DFT results

According to B3LYP, Sm<sub>2</sub>Ti<sub>2</sub>O<sub>5</sub>S<sub>2</sub> (space group I4/mmm) has a lattice constant a of 3.830 Å and a lattice constant c of 23.525 Å. In experiments on it, a = 3.819, c = 22.964 Å (diffraction).
At the DFT (PBEsol) level, TlAsSe2 (space group P2_1/c, monoclinic) shows a lattice constant a of 6.166 Å, a lattice constant b of 23.408 Å, a lattice constant c of 12.359 Å and a cell angle β of 109.31 degrees.
According to SCAN, AlB2-type scandium diboride (space group P6/mmm) has a lattice constant a of 3.135 Å and a lattice constant c of 3.520 Å. Experimentally, it has a = 3.146, c = 3.517 Å (AlB2 type).
At the vdW-DF3-opt2 level, wurtzite ZnO (space group P63mc) shows a lattice constant a of 3.249 Å and a lattice constant c of 5.254 Å. In the lab, ZnO (P63mc) shows a = 3.25, c = 5.213 Å (wurtzite, 298 K).
According to r2SCANh, RbC8 (space group Fddd) has a lattice constant a of 4.947 Å, a lattice constant b of 8.569 Å and a lattice constant c of 22.379 Å. When RbC8 (Fddd) is measured, a = 4.926, b = 8.532, c = 22.471 Å (X-ray diffraction, on the paper's own axes).
At the HSE06+D3 level, the lanthanum gold germanide LaAu<sub>2</sub>Ge<sub>2</sub> (space group I4/mmm) shows a lattice constant a of 4.380 Å and a lattice constant c of 10.349 Å. When it is measured, a = 4.422, c = 10.45 Å (ThCr2Si2-type tetragonal, 300 K, powder XRD).
At the HSE06+D3 level, chalcopyrite copper aluminum selenide shows a lattice constant a of 5.551 Å and a lattice constant c of 10.895 Å. In experiments on CuAlSe2 (I-42d), a = 5.617, c = 10.922 Å (diffraction).
At the AM05 level, sulvanite-type copper niobium sulfide shows a lattice constant a of 5.448 Å. In experiments on Cu3NbS4 (P-43m), a = 5.5 Å (294 K, diffraction).